First-principles data

In experiments on PtSi (Pnma), the volume is 14.95 Å³/atom (diffraction). Within revTPSS, orthorhombic PtSi (space group Pnma) is found to have a volume of 14.8 Å³/atom. Measurements on Cs4Ge(P2Se6)2 (orthorhombic) find a band gap of 2.0 eV. Within hybrid DFT (HSE06), Cs4Ge(P2Se6)2 (space group Pca21) (remark: it relaxed far from the starting structure) is found to have a calculated band-gap energy of 2.50 eV. As measured, LiInS2 (Pna21) has a = 6.887, b = 8.05, c = 6.474 Å (diffraction, on the paper's own axes). Within BEEF-vdW, orthorhombic lithium indium disulfide is found to have a lattice constant a of 6.998 angstrom, a b-axis lattice constant of 8.149 angstrom and a unit-cell edge length c of 6.598 angstrom. Experiment gives SrSe (Fm-3m) a bulk modulus of 45.2 GPa (powder). Within PBE+D3, rock-salt SrSe (space group Fm-3m) is found to have a K0 of 45 GPa. honeycomb lithium iridate was studied in r2SCANh, where its magnetization M equals 0.00 μB/atom. D022 VNi3 was studied in AM05, where its magnetization M equals 0.00 μB/atom. Within r2SCANh, BaV2O6·H2O (space group P212121) is found to have a calculated band-gap energy of 4.49 eV. In experiments on Si (Fd-3m), a = 5.431 Å (face-centred cubic). Within BLYP, diamond cubic Si (space group Fd-3m) is found to have a lattice constant a of 5.533 angstrom.